Cu1 Lu1 S3 Sr1 [Cmcm] by HSEsol => volume 20.5 Å³ per atom [experiment: volume 21.15 Å³/atom (298 K, diffraction)]
Mg1 P2 Sr2 [P21/c] by r2SCAN+rVV10 => volume 26.5 Å³ per atom
Bi4 Pt3 Te2 [P31m] by rev-vdW-DF2 => volume 26.7 Å³ per atom
F12 Pb1 Sb2 [Pa-3] by r2SCAN meta-GGA => volume 14.4 Å³ per atom
MnRhGe [Pnma] by DFT (PBE) => volume 14.7 Å³ per atom [experiment: MnRhGe (Ima2): volume 14.71 Å³/atom (diffraction)]
TiCoH [Pmma] by r2SCAN meta-GGA => volume 9.6 Å³ per atom
Co1 Mg2 Mn1 O4 [Cmmm] by r2SCAN+U => volume 9.8 Å³ per atom
B1 La1 N2 [Cmce] by DFT (PBE) => volume 11.2 Å³ per atom [experiment: B1 La1 N2 (P-1): volume 12.64 Å³/atom (diffraction)]